We ran DFT-r2SCAN on Nb2Co4AlGa [P4/mmm, #123] (P4/mmm chemical order, 33% hetero-pairs) and found that its calculated energy band gap is 0.00 eV.
When USn [P4/mmm, #123] is calculated with DFT (LDA), the DOS within ~0.2 eV of E_F is 2.244 states/eV per atom, the ⟨v_F⟩ is 1.655 10⁵ m/s, the spin polarisation in the vicinity of the Fermi level is 42.93 % and the maximum local spin moment is 1.577 μB.
When PbHg3Se3Te [Pmm2, #25] is calculated with DFT-r2SCAN, the orientationally averaged effective hole mass (harmonic average) is 1.393 mₑ.
When CaTiIrAl [P4/nmm, #129] ((110)-plane biaxial strain: -1.5%) is calculated with DFT-r2SCAN, the unit cell dimension a is 4.622 Å, the c is 6.377 Å, the D_calc is 7.490 g/cm3, the average nearest-neighbor distance is 2.740 Å, the shortest bond length from Ti to its first coordination sphere is 2.713 Å and the maximum first-shell Ti–neighbour separation r_max is 2.850 Å.
We ran r2SCAN+D3(BJ) on W3MoSe6Te2 [Pmm2] (+6.75% shear strain between [010] and [001]) and found that its orientationally averaged effective hole mass (harmonic average) is 1.000 mₑ, its strain-induced change in total energy is 4.432 meV/atom and its shear stress is 0.613 GPa.
When ZnBi2 [P-3m1] (+3.6% shear strain between [1-100] and [0001]) is calculated with DFT-r2SCAN (remark: doubtful), the strain-induced change in total energy is -8.886 meV/atom.
When YScIn2N4 [R3m, #160] ((0001)-plane biaxial strain: +1%) is calculated with DFT-r2SCAN, the V/N is 13.0 Å³ per atom.
We ran DFT-PBEsol on V7Cu [I4/mmm, #139] and found that its frequency of the lowest Γ-point optical mode (negative values denote imaginary frequencies) is 158.5 cm^-1.
We ran DFT-PBEsol on Ni7Si [P-6m2, #187] and found that its incompressibility is 233 GPa.
We ran DFT-r2SCAN on ScIrCoGe [F-43m, #216] (under 15 GPa pressure) and found that its V/N is 13.4 Å³ per atom.
We ran r2SCAN+D3(BJ) on Nb3Se2 [I4/mmm, #139] ((001)-plane biaxial strain: +2%) and found that its V/N is 19.8 Å³ per atom.
We ran HSE06+D3 on C16H48Ge4In2P2 [P-1, #2] and found that its calculated lowest direct bandgap is 4.811 eV.
When HfPb [Cmcm, #63] is calculated with PET-OMat-S (machine-learned potential), the E_form is 0.09 eV per atom.
We ran DFT-HSE06 on W7Ni [Im-3m, #229] and found that its V/N is 15.3 Å³ per atom.
We ran DFT-PBEsol on ZnSe [P63/mmc] and found that its V/N is 18.5 Å³ per atom. In experiments on ZnSe (F-43m), the volume is 22.55 Å³/atom (diffraction).
When RuAu2O2F4 [C2/m, #12] is calculated with DFT-PBEsol, the E_form is -0.83 eV per atom.
When Cd3Cu3TeS3Se2 [Cm, #8] is calculated with DFT-r2SCAN, the E_form is -0.44 eV per atom.
We ran WC on Na2GeI4 [I4/mmm, #139] and found that its calculated lowest direct bandgap is 0.788 eV.
We ran DFT-PBEsol on ScSn2TaO6 [Fm-3m, #225] and found that its V/N is 13.2 Å³ per atom.
We ran MACE-MPA-0 (machine-learned potential) on BeCd5S4Te2 [P3m1] and found that its frequency of the lowest Γ-point optical mode (negative values denote imaginary frequencies) is 21.05 cm^-1.
We ran DFT-r2SCAN on MgSbTe2Br [C2/m] and found that its average distance from the Br site to its 2 nearest neighbors is 2.725 Å.
When Mn2Cl2BrI [R3m, #160] is calculated with rev-vdW-DF2, the E_form is -0.96 eV per atom.
When CsNa2P [Fm-3m, #225] is calculated with HSEsol, the electron effective mass m* is 0.33 mₑ.
When MgPbSSe [R3m, #160] is calculated with DFT (LDA), the electron effective mass m* is 0.27 mₑ.